crystal  space group  system  measured  functional  remark  result
delafossite copper aluminum oxide  No. 166  -  -  SevenNet-0 (machine-learned potential)  -  softest optical mode frequency at q = 0 (negative if unstable) 138.8 cm-1
orthorhombic ordered Mg0.4Cd0.6S  No. 44  ε_biax = +2% in the (100) plane, all other strains zero  -  HISS  -  theoretical minimum direct band gap 3.051 eV
trigonal TaMo2SiC4  No. 156  -  -  DFT-r2SCAN  -  volume per atom 12 Å3/atom
2H-vanadium disulfide  -  -  -  DFT-HSE06  doubtful  theoretical electronic band gap 0.7 eV
tetragonal Cs2MnCl5Br  No. 107  -  -  optB88-vdW+U+SOC  -  magnetic moment per atom 0.3 μB per atom
PbO2  C2/m  at 6 GPa  PbO2 (P42/mnm) at ambient pressure: volume 13.88 Å³/atom (diffraction)  DFT-r2SCAN  -  volume per atom 13 Å3/atom
KTaF6  R-3  -  -  r²SCAN+rVV10  -  theoretical electronic band gap 7.3 eV
Nb3VO10  Pm  -  -  rVV10  -  lattice parameter a 6.632 Å; b 3.777 Å; unit-cell parameter c 7.123 Å; volumetric mass density 4.558 g/cm^3; average nearest-neighbor distance 1.816 Å; lattice angle β of the conventional cell 90.98 °
tetragonal BaIn2Te4  No. 125  -  -  r²SCAN+D3(BJ)-ATM  -  formation energy per atom -1.0 eV atom⁻¹
orthorhombic Ti4Ru3Al  No. 47  -  -  DFT-PBEsol  -  volume per atom 14 Å3/atom
monoclinic CdInSbS  No. 8  -  -  DFT-r2SCAN  -  volumetric mass density 5.193 g/cm^3; average nearest-neighbor distance 2.628 Å; In–neighbour distance averaged over the 4 closest atoms 2.705 Å
MgLu3O  Pm-3m  +2% biaxial strain in the (111) plane  -  PET-OMAD-S (machine-learned potential)  -  volume per atom 21 Å3/atom
BaIrGe2  R-3m  -  -  MACE-MPA-0 (machine-learned potential)  -  elastic stiffness constant C44 35.97 GPa; ν_VRH 0.376; longitudinal wave velocity of the polycrystalline aggregate 3.571 km/s; S-wave velocity of the polycrystalline material 1.594 km/s; Θ_D (elastic) 186.5 K
tetragonal Mn2InSn  No. 123  -  -  WC  not the ground state  magnetic moment per atom 1.4 μB per atom
YGaO2S  P4mm  -  -  DFT-r2SCAN  -  formation energy per atom -2.6 eV atom⁻¹
rhombohedral ordered Mg0.25Hg0.75Se0.25Te0.75  No. 160  -  -  r²SCAN+D3(BJ)-ATM  -  theoretical electronic band gap 0.0 eV
tetragonal ordered MgSe0.5Te0.5  No. 123  -  -  N12  -  theoretical minimum direct band gap 0.915 eV
monoclinic ordered GeS0.5Te0.5Se  No. 8  -  -  DD-RSH-CAM  -  theoretical electronic band gap 2.1 eV
NaLiSe  P42/mmc  -  -  TPSS  -  formation energy per atom -1.2 eV atom⁻¹
Cu3Au-type TiPt3  -  -  -  r²SCAN-L  doubtful  DOS within ~0.2 eV of E_F 0.451 states/eV per atom
Ba3HfZrTiO9  P3m1  +2% biaxial strain in the (0001) plane  -  DFT-r2SCAN  -  volume per atom 14 Å3/atom
monoclinic HgGaAlTe2Se2  No. 5  -  -  PET-OMAD-S+D3(BJ) (machine-learned potential)  -  volume per atom 27 Å3/atom
trigonal NiSe2 (nickel diselenide)  No. 164  -  -  r²SCAN+D3(BJ)  -  softest optical mode frequency at q = 0 (negative if unstable) 137.9 cm-1
hexagonal Cu3Rh  No. 194  -  -  DFT-r2SCAN  -  theoretical electronic band gap 0.0 eV
Ta3Pd  Cmmm  -  -  PET-OMat-S (machine-learned potential)  -  volume per atom 17 Å3/atom
NaTbO2  I41/amd  -  -  LDA+U  -  magnetic moment per atom 1.5 μB per atom
monoclinic RbCdClBr2  No. 11  -  -  DFT-PBEsol  -  CBM effective mass 0.36 m₀
orthorhombic Ga2Al4N3As3  No. 25  -  -  DFT (LDA)  -  volume per atom 15 Å3/atom
tetragonal W5Nb3  No. 115  -  -  DFT-HSE06  -  formation energy per atom 0.2 eV atom⁻¹
monoclinic YNbO4 (yttrium niobate)  No. 13  +1.2% [100] uniaxial strain  unstrained YNbO4 (M fergusonite (monoclinic), C2/c): highest zone-centre phonon 832 cm⁻¹ (Raman-active modes only, Raman spectroscopy)  DFT-r2SCAN  without LO-TO splitting  highest-frequency Γ mode without LO–TO splitting 800 cm-1
triclinic PtS2Cl6  No. 2  under 6 GPa pressure  -  r²SCAN+D3(BJ)  -  volume per atom 20 Å3/atom
rhombohedral Mg5Ag  No. 155  with the lattice vectors of Mg5In  -  MS0  -  DOS within ~0.2 eV of E_F 0.329 states/eV per atom